1. Y2PTe in P63/mmc, Sc substituting for Y, 1 in 16: DFT-PBEsol lattice parameter along the a axis 4.041 angstrom, cell length c 13.99 angstrom, ⟨d⟩ from the doped site to its 6 NNs 2.861 angstrom, relative change in volume per atom -0.930 %
2. In3AlP4 in R-3m, (11-20) surface, 5.7 Å film: DFT (r2SCAN) work function 4.82 eV
3. Ag8P2Sb in C2/m, no. 12: DFT (r2SCAN) average bond length from P to its 8 closest atoms 2.623 angstrom
4. Cr3Hf2Si in P63/mmc, no. 194, Y-on-Hf substitution (Y_Hf), with 8.33% yttrium: MN12-SX average DOS within approximately ±0.4 eV of the Fermi level 0.631 states/eV per atom
5. Ag2Ba3 in R-3, no. 148, Au-on-Ag substitution (Au_Ag), substitution level 1/12: DFT (r2SCAN) lattice parameter along the a axis 10.53 angstrom, cell length c 19.36 angstrom, mean distance between the dopant and the closest atom 3.154 angstrom, relative change in volume per atom -0.689 %
6. AgCu4Ni8Sn3 in Pmmm, no. 47, Ga-on-Ni substitution (Ga_Ni) (next to 2 Ag, 4 Cu, 4 Ni and 2 Sn), substitution level 1/16: DFT-PBEsol energy of substitution 0.08 eV
7. (001)-oriented C2NbTa surface in I41/amd, no. 141, 4.4 Å thin film: DFT (r2SCAN) (remark: doubtful) work function 3.19 eV
8. (10-10)-oriented Br6Cs2MnSr surface in P-3m1, no. 164, 20.0 Å thin film: SOGGA net spin moment 0.50 μB per atom
9. AlIn3N10Sc4Y2 in C2, no. 5: DFT (r2SCAN) heat of formation -1.35 eV/atom
10. Ag4O4STe in P213, no. 198, Pb-on-Ag substitution (Pb_Ag) (3-fold site), substitution level 1/16: r2SCAN+rVV10 energy of substitution 0.03 eV
11. AgMgPdPt in Pmmm, no. 47, neutral Pd on the Mg site (Pd_Mg), 32-atom supercell, referenced to the pure elements: DFT (r2SCAN) defect formation energy 1.83 eV
12. Cd7S2Se3Te2 in Cm, no. 8, I-on-Te substitution (I_Te) (site 1 of 2), substitution level 1/6: vdW-DF3-opt2 (remark: doubtful: it includes the strain energy of another functional's geometry) energy of substitution -0.06 eV
13. (110)-oriented InY8Zn2 surface in C2/m, no. 12, 14.4 Å thin film: DFT-PBEsol work function 2.96 eV
14. F4Tl2Zn in I4/mmm, no. 139: EV93 theoretical band gap 4.07 eV
15. S4Se4TiZr3, 2D sheet: BLYP (remark: doubtful) E_vac − E_VBM 5.28 eV
16. (100)-oriented FeMoNiPt surface in I-4m2, no. 119, 5.4 Å thin film: DFT-PBEsol (remark: doubtful) work function 4.83 eV
17. SnGe12Si3 in Pm: r2SCANh theoretical largest gap near E_F 0.763 eV, theoretical E_gap (HOMO-LUMO) 0.763 eV
18. Ta2AlC MAX phase in P63/mmc, (10-10) surface, 8.0 Å film: r2SCAN+SOC (remark: doubtful: it includes the strain energy of another functional's geometry) surface energy γ 3.10 J m⁻²
19. (001)-oriented Pt3V surface in P21/m, no. 11, 8.9 Å thin film: DFT (r2SCAN) (remark: doubtful) average DOS within approximately ±0.2 eV of the Fermi level 0.894 states/eV per atom, spin polarisation in the vicinity of the Fermi level 20.62 %, largest local spin magnetic moment μ_spin 1.624 μ_B
20. NbOBr3 in P-421m, Se substituting for Br (1-fold site), 1 in 24: r2SCAN+rVV10 total magnetization of the cell 1 μ_B, largest local spin magnetic moment μ_spin 0.597 μ_B
21. Mn3ReSi4Sr4 in I-42m, no. 121: PET-OMat-S (machine-learned potential) heat of formation -0.31 eV/atom
22. (10-10)-oriented Br2ClCs3 surface in P-3m1, no. 164, 17.4 Å thin film: DFT (LDA) CBM depth below vacuum 1.32 eV
23. Si3Ti2V in Amm2, no. 38: PET-OMat-S (machine-learned potential) atomic volume 14.1 Å^3/atom
24. CaIn2Pd4Y in P-6m2, no. 187, Ba-on-Ca substitution (Ba_Ca), substitution level 1/4: SOGGA (remark: doubtful: it includes the strain energy of another functional's geometry) energy of substitution 0.72 eV
25. Ag2Al3 in R-3m, no. 166: DFT (r2SCAN) atomic volume 16.4 Å^3/atom
26. Cd3HgS3Se in Amm2, no. 38: DFT (r2SCAN) average bond length from Se to its 4 closest atoms 2.644 angstrom
27. Hf5Si3 in P63/mcm, no. 193, Ga-on-Si substitution (Ga_Si), substitution level 1/12: MS1 (remark: doubtful: it includes the strain energy of another functional's geometry) energy of substitution 0.38 eV
28. (001)-oriented Au3LaSr surface in Cmcm, no. 63, 9.1 Å thin film: hybrid DFT (HSE06) (remark: doubtful: it includes the strain energy of another functional's geometry) surface energy γ 0.81 J m⁻²
29. MgHfTi2C in P4/mmm, neutral Hf vacancy, 30-atom cell: DFT-PBEsol average DOS within approximately ±0.4 eV of the Fermi level 0.757 states/eV per atom
30. HfS2Se2Te2Zr2 in Cm, no. 8: MACE-MPA-0 (machine-learned potential) (remark: doubtful: it includes the strain energy of another functional's geometry) heat of formation -1.25 eV/atom
31. bixbyite-type O3V2: DFT (r2SCAN) lattice parameter along the a axis 9.356 angstrom [observed: a = 9.396 Å (298 K, powder X-ray diffraction)]
32. (010)-oriented GaLa2Rh surface in P21/m, no. 11, 3.9 Å thin film: DFT-PBEsol average DOS within approximately ±0.2 eV of the Fermi level 0.950 states/eV per atom